With vdW-DF-C09, we obtain for FeCoNi$_{2}$ [No. 25] (shear strain of +0.75% between the [001] and [100] directions) a density of states within about 0.2 eV of the Fermi level of 0.736 states/eV per atom, a spin polarisation near the Fermi level of -52.88 % and a largest spin moment on one atom of 2.654 μB.

With rVV10, we obtain for C$_{14}$H$_{12}$O$_{8}$S$_{4}$ [No. 2] a hole mass (harmonic mean over directions) of 2.109 m_e.

With HSE06 hybrid DFT, we obtain for Cd$_{2}$Be$_{3}$O$_{5}$ [No. 119] a mean electron effective mass of 0.37 electron masses.

Calculations on Ti$_{2}$Ir [No. 140] with PET-OMAD-S (machine-learned potential) yield an elastic constant C44 of 32.19 GPa and a Poisson's ratio (Hill average) of 0.445.

With r2SCAN meta-GGA, we obtain for Zn$_{5}$Te$_{2}$SSe$_{2}$ [No. 1] (P1 configuration, 39% heteroatomic pairs) a density of 5.294 g/cm³, a mean distance to the nearest neighbour of 2.438 Å, a lattice constant a of 7.081 Å, a lattice constant b of 7.090 Å and a lattice constant c of 10.82 Å.

In experiments on unstrained ZnSnO3 (R3c), the band gap is 3.4 eV. Calculations on LiNbO3-type ZnSnO$_{3}$ [No. 161] ((11-20) plane strained biaxially by +1.5%, remaining dimensions unchanged) with HSE06 hybrid DFT yield a calculated smallest direct gap of 2.876 eV, an energy relative to the unstrained cell of 6.162 meV/atom and a mean in-plane stress, positive in tension of 6.060 GPa.

Calculations on Cd$_{4}$Be$_{3}$S$_{6}$Se [No. 160] with r2SCAN meta-GGA yield a formation energy of -0.81 eV per atom.

Calculations on KNaSrCaCl$_{6}$ [No. 146] (same cell size and shape as KNaSrCaBr$_{6}$) with HSE06 hybrid DFT yield a calculated band gap of 6.20 eV.

When KTe (P-62m) at ambient pressure is measured, the volume is 43.66 Å³/atom (diffraction). Calculations on KTe [No. 189] (at p = 0.5 GPa) with r2SCAN meta-GGA (remark: doubtful: differences from other cells or methods may come from unequal k-meshes, smearings or other settings) yield a volume of 41.7 Å³ per atom.

With DFT (PBEsol), we obtain for CoAu5 [Cmmm] (remark: not the ground state) a formation energy of 0.15 eV per atom.

As measured, FePt (P4/mmm) has a volume of 13.80 Å³/atom (diffraction). Calculations on L10 FePt [No. 123] with OFR2 yield a volume of 13.5 Å³ per atom.

With r2SCAN meta-GGA, we obtain for Ca$_{3}$LaRh$_{4}$Sn$_{8}$ [No. 8] (at p = 3 GPa) a lattice constant a of 8.728 Å, a lattice constant b of 14.76 Å, a lattice constant c of 5.838 Å, a density of 7.714 g/cm³, a mean distance to the nearest neighbour of 2.782 Å and a shortest distance from La to its first shell of neighbours of 3.004 Å.